First-principles data

formula, space group, functional, remark, result, experiment
Pa2N3Cl, C2/m, r2SCAN+rVV10, -, EFG Vzz (Cl) 2.01 ×10²¹ V/m²; EFG asymmetry parameter η at the Cl site 0.59; Cl quadrupolar coupling constant CQ (absolute value) 3.97 MHz; highest nuclear quadrupole resonance frequency of chlorine 2.10 MHz, -
CrAlGeO6, P42nm, r2SCAN+U, -, density of states at the Fermi energy 0.082 per eV per atom, -
HfAg2Tl2Se4, C2/m, HSE06, -, theoretical E_gap 1.04 eV, -
CuCsCl3, P6122, r2SCAN+rVV10, -, bulk modulus B 19 GPa, "bulk modulus = 17 GPa (distorted hexagonal perovskite, 300 K, synchrotron powder XRD in diamond anvil cell)"
InAg2S3, Cc, r2SCAN, -, average Bader volume of Ag 21.6 Å3; average Bader volume of In 19.1 Å3; average Bader volume of S 27.1 Å3, -
Ta2Mg3O8, C2/c, r2SCAN, -, ΔE(VB1–VB2) 0.00 eV, -
GaSr3Sb3, P21/c, r2SCAN+rVV10, -, electron DOS effective mass 1.2 m₀; electron effective density of states (Nc) at room temperature 3.1e+19 cm⁻³; E_CB2 − E_CB1 0.00 eV; mh* 0.42 m₀; hole DOS effective mass 0.43 m₀; valence band effective density of states Nv at room temperature 7e+18 cm⁻³, -
Ti3ZrCa4Ge4O20, P-1, r2SCAN, -, mean atomic volume 12.3 Å³ per atom, -
Pd2BaAs2, P21/m, r2SCAN, -, average partial charge on barium by Bader partitioning 1.30 e; average partial charge on palladium by Bader partitioning -0.31 e; average partial charge on arsenic by Bader partitioning -0.34 e, -
CoTaTi, Fmmm, r2SCAN, -, occupation n_3d per Ti atom 2.9; centre of gravity of the occupied Ti 3d states with respect to the Fermi energy -1.61 eV; occupation n_5d per Ta atom 4.1; centre of gravity of the occupied Ta 5d states with respect to the Fermi energy -2.08 eV; occupation n_3d per Co atom 7.9; centre of gravity of the occupied Co 3d states with respect to the Fermi energy -2.14 eV, -
Co2Fe3, P4/mmm, r2SCAN, -, 11 component of the elastic stiffness tensor in Voigt notation 298 GPa; 12 component of the elastic stiffness tensor in Voigt notation 154 GPa; 13 component of the elastic stiffness tensor in Voigt notation 142 GPa; 33 component of the elastic stiffness tensor in Voigt notation 292 GPa; 44 component of the elastic stiffness tensor in Voigt notation 134 GPa; 66 component of the elastic stiffness tensor in Voigt notation 139 GPa, -
NbS2BrCl, P-1, r2SCAN+rVV10, -, 44 component of the elastic stiffness tensor in Voigt notation 9.6 GPa; 55 component of the elastic stiffness tensor in Voigt notation 3.7 GPa; 66 component of the elastic stiffness tensor in Voigt notation 30.7 GPa; 14 component of the elastic stiffness tensor in Voigt notation 0.3 GPa; 15 component of the elastic stiffness tensor in Voigt notation 2.7 GPa; 16 component of the elastic stiffness tensor in Voigt notation 6.4 GPa, -
C19H13BrOS, P-1, HSE06, -, "theoretical smallest direct band-gap energy Eg,dir 3.25 eV; theoretical electronic band gap Eg with SOC included 3.18 eV", -
BaSn2O4H2, P21/m, r2SCAN+rVV10, -, modulus of rigidity 13.2 GPa; tensile modulus 34.9 GPa; Poisson coefficient 0.32; crystal density 4.99 g/cm^3; K 29.8 GPa; A^U 4.9, -
Zn3CoSr, Pm-3m, r2SCAN, -, mean atomic volume 19.9 Å³ per atom, -
TbKO2, R-3m, r2SCAN shifted to the HSE06 gap, 4f levels left out, threshold energy for direct absorption of 1 per micrometer 5.64 eV; theoretical absorption onset relative to the band gap 0.17 eV; threshold energy for direct absorption of 10 per micrometer 5.74 eV; α_dir(589 nm) 0.00 per μm; η_max of an ideal 0.5 μm thick solar cell (direct transitions only) 0.0 %, -
La2YNi2B2N3, I4/mmm, r2SCAN, -, ρλ along the worst axis 29.8 ×10⁻¹⁶ Ω m², -
K6O2IBr, P4/mmm, r2SCAN+rVV10, -, enthalpy of formation -1.48 eV/atom, -
NiCr2S4, C2/m, r2SCAN, -, bulk modulus B 81 GPa, -
Ti, Fmmm, r2SCAN, -, C_abs/V of a small sphere in water (400–700 nm) 16 μm²/μm³; C_abs/V of a small sphere in water (700–1350 nm) 6.4 μm²/μm³, -
MgNi2Ga, P4/mmm, r2SCAN, -, ρλ along the worst axis 8.50 ×10⁻¹⁶ Ω m², -
Al3AuPtNiZr3, P-6, r2SCAN, -, EFG Vzz (Zr) 6.45 ×10²¹ V/m²; EFG asymmetry parameter η at the Zr site 0.89; Zr quadrupolar coupling constant CQ (absolute value) 27.4 MHz; highest nuclear quadrupole resonance frequency of zirconium 7.39 MHz; EFG Vzz (Ni) -2.50 ×10²¹ V/m²; EFG asymmetry parameter η at the Ni site 0.00, -
Ni2CeBa3O8, P-3m1, HSE06, -, magnitude of the largest Ni magnetic moment within atomic spheres 1.91 μ_B; magnitude of the largest O magnetic moment within atomic spheres 0.35 μ_B, -
Sn2GaMg4, I4/mmm, r2SCAN, -, average Bader volume of Mg 8.2 Å3; average Bader volume of Ga 36.7 Å3; average Bader volume of Sn 47.5 Å3, -
RbCOF3, P21/c, r2SCAN shifted to the HSE06 gap, -, refractive index n for 589 nm light polarised almost normal to the a–b plane 1.41; refractive index along the b axis at 589 nm 1.42; 589 nm refractive index along an indicatrix axis inclined at 5° to a 1.44, -
Al8Zn3Y3, Immm, r2SCAN, -, Y 4d projected DOS at the Fermi level (states/eV per Y atom) 0.62; Zn 3d projected DOS at the Fermi level (states/eV per Zn atom) 0.014; Al 3p projected DOS at the Fermi level (states/eV per Al atom) 0.18, -
C13H15NO2, P-1, r2SCAN+rVV10 shifted to the HSE06 gap, -, threshold energy for direct absorption of 1 per micrometer 4.06 eV; theoretical absorption onset relative to the band gap 0.02 eV; threshold energy for direct absorption of 10 per micrometer 4.10 eV; α_dir(589 nm) 0.00 per μm; η_max of an ideal 0.5 μm thick solar cell (direct transitions only) 0.0 %, -
Y3Si2, P4/mbm, r2SCAN, "metallic, and in good metals electrons carry most of the heat", κel at room temperature from the Wiedemann–Franz relation 7.8 W/mK; B/G 1.39; longitudinal sound velocity 5.88 km/s; transverse acoustic velocity 3.56 km/s; average acoustic velocity 3.93 km/s; Debye temperature 407 K; minimum lattice contribution to the thermal conductivity 0.87 W/mK, -
Li2K2SiO4, P-1, r2SCAN, -, EFG Vzz (Si) -2.05 ×10²¹ V/m²; EFG asymmetry parameter η at the Si site 0.77, -
HgCdSe2, Cm, r2SCAN+rVV10, -, E above hull 19 meV per atom; cohesion energy 2.34 eV/atom; crystal density 6.81 g/cm^3; formation energy E_f calculated with spin–orbit coupling (SOC) -0.476 eV/atom, -
Nb6PbCs2Cl18, R-3, r2SCAN+rVV10, -, minimum Nb–Cl interatomic distance 2.46 angstrom; minimum Pb–Cl interatomic distance 2.88 angstrom; minimum Cs–Cl interatomic distance 3.45 angstrom, -
Rb2HgZnF6, Fm-3m, r2SCAN + SOC, -, valence-band spin-splitting energy 0.00 meV; valence-band spin-splitting strength αv 0.00 eV Å; spin splitting ΔCB 0.00 meV; coefficient α of the linear-in-k spin splitting in the conduction band 0.00 eV Å, -